Simulation summary

| compound | symmetry | case | method | result | experiment |
|---|---|---|---|---|---|
| monoclinic Co3Se4 | - | (20-1) face | r²SCAN | vacuum work function 5.25 eV | - |
| Ca5Fe6O14 | Cm, #8 | - | r²SCAN | G 34 GPa; Young modulus 89 GPa | - |
| Na3InSnVO6 | C2, #5 | start: HSE06 | spin-polarised G0W0 from HSE06 | energy of the lowest unoccupied d state relative to the CBM (G0W0 on HSE06) 3.62 eV | - |
| CoNi | Pnma | (102) surface | GGA-PBEsol | vacuum work function 4.97 eV | - |
| Cs5ZrTiF13 | P3m1, #156 | start: r²SCAN | derived from DFT (r2SCAN) | r2SCAN mean-field band gap underlying one-shot GW 3.14 eV | - |
| Sr4BiSbTe | I212121 | - | r2SCAN+rVV10 | crystallographic density Dx 5.37 g/cm^3; decomposition energy ΔEd (compound minus competing phases) -16 meV per atom; cohesive energy 3.69 eV per atom | - |
| CaYCo2C2 | P-4m2, #115 | - | r²SCAN | bulk elastic modulus 108 GPa | - |
| SrCdHf2O6 | Cmcm | - | G0W0 from r2SCAN | offset of the lowest direct bandgap above the fundamental bandgap in one-shot GW before excitonic corrections 0.00 eV | - |
| ScMnC2 | Amm2, #38 | - | r²SCAN | formation energy from the elements -0.31 eV per atom | - |
| Sr7Al2Cr2Ti4Si2O17 | I4/mmm | double counting: following, bands: pbesol, kelvin: 600 | PBEsol+DMFT at 600 K | proportion of states on the magnetic ions at the poorer edge of the DMFT band gap, defined as 0 if the gap is absent or set by a broad band 0.00 % | - |
| zincblende GaN | - | - | r²SCAN | volume per atom 11.4 Å³/atom | GaN (P63mc): volume = 11.52 Å³/atom (diffraction) |
| Zr3I4Br2 | P31m | - | r²SCAN | crystallographic density Dx 5.23 g/cm^3; decomposition energy ΔEd (compound minus competing phases) 79 meV per atom; cohesive energy 3.87 eV per atom | - |